crystal & symmetry & case & method & remark & volume [Å3/atom] & measured \\
\hline
YLuTa2S8 & P2/m & 1 + 1 superlattice & rVV10 & - & 23.0 & - \\
TaNbNi3 & P4mm & 1 + 1 superlattice & r²SCAN & - & 13.5 & - \\
ordered YSn0.5Ge0.5 & C2/m & 2 + 2 superlattice & MACE-MPA-0 (machine-learned potential) & - & 25.4 & - \\
rock-salt SrO & Fm-3m & - & MACE-MPA-0+D3(BJ) (machine-learned potential) & - & 17.1 & volume = 17.19 Å³/atom (298 K, diffraction) \\
Mn2FeIr2CoAlGa & P-4m2 & 2 + 2 superlattice & r²SCAN & - & 13.2 & - \\
La2Y2GePTe2 & Cmm2 & 2 + 2 superlattice & PET-MAD-S 1.6 (machine-learned potential) & - & 29.4 & - \\
BeMgCdSSe2 & Pmn2_1 & 2 + 2 superlattice & r²SCAN & - & 22.6 & - \\
TaSeS & R3m & 2 + 2 superlattice & rev-vdW-DF2 & - & 20.6 & - \\
BaSrAu2P2 & I-4m2 & 1 + 1 superlattice & SevenNet-l3i5 (machine-learned potential) & - & 25.3 & - \\
Ta2Co & I4/mcm & - & LAK & - & 16.0 & volume = 15.49 Å³/atom (diffraction) \\
ZrCr2Se & Cmcm & - & HSE06 & not the ground state; doubtful & 15.7 & - \\
ZrTiTa2Co2 & Cmmm & 1 + 1 superlattice & MACE-MPA-0 (machine-learned potential) & - & 15.9 & - \\
La2Pd2Ga4SiGe & Pmn2_1 & 2 + 2 superlattice & PBEsol & - & 18.8 & - \\
BaAu2AlGa & Pmm2 & 1 + 1 superlattice & WC & - & 22.2 & - \\
MnNi2Pd2Cu3 & P4mm & 1 + 1 superlattice & LDA & - & 11.6 & - \\
Hf2CrCd & P4/mmm & - & r2SCAN+rVV10 & - & 18.6 & - \\